Experiment gives unstrained RhTeCl (C2/m) a band gap of 0.7 eV (295 K, transmission EELS excitation onset). HSE06+D3 predicts that RhTeCl in No. 12 (+3.6% [001]/[010] shear strain) (remark: doubtful: the k-points may have missed a band edge, or a crossing of bands) has a theoretical band gap of 1.7 eV. GGA-PBEsol predicts that CsPbBr3 in P4/mbm (-1% uniaxial strain along [001]) has a theoretical band gap of 1.6 eV. GW (G0W0 from HSE06) predicts that Ca<sub>3</sub>Mg<sub>2</sub>Cu<sub>2</sub>P<sub>4</sub> in No. 164 has a theoretical band gap of 1.1 eV. BEEF-vdW gives Ni3GeSe2 in P63/mmc a theoretical band gap of 0.0 eV. r²SCAN gives V<sub>3</sub>W<sub>2</sub> in No. 166 a theoretical band gap of 0.0 eV. M11 gives ordered K<sub>0.75</sub>Na<sub>0.25</sub>NbO<sub>3</sub> in No. 229 (-3.6% biaxial strain parallel to (111), zero out-of-plane strain) a theoretical band gap of 8.5 eV. PBEsol+DMFT gives NbRuCo in No. 194 a theoretical band gap of 0.0 eV. HSE predicts that Ni<sub>3</sub>Se in No. 63 has a theoretical band gap of 0.0 eV. In experiments on unstrained Mn3Si (Fm-3m), the band gap is 0 eV (a metal, no gap). HSE predicts that Mn<sub>3</sub>Si (trimanganese silicide) in No. 194 (using the Mn<sub>3</sub>Ge cell parameters) has a theoretical band gap of 0.0 eV. GGA-PBEsol gives Si<sub>7</sub>Ge<sub>5</sub> in No. 8 a theoretical band gap of 0.0 eV. DD-RSH-CAM gives Ba2BiBr in R-3m (-1% biaxial strain in the (0001) plane) a theoretical band gap of 1.5 eV. HSE gives TiNbAu<sub>8</sub> in No. 83 a theoretical band gap of 0.0 eV.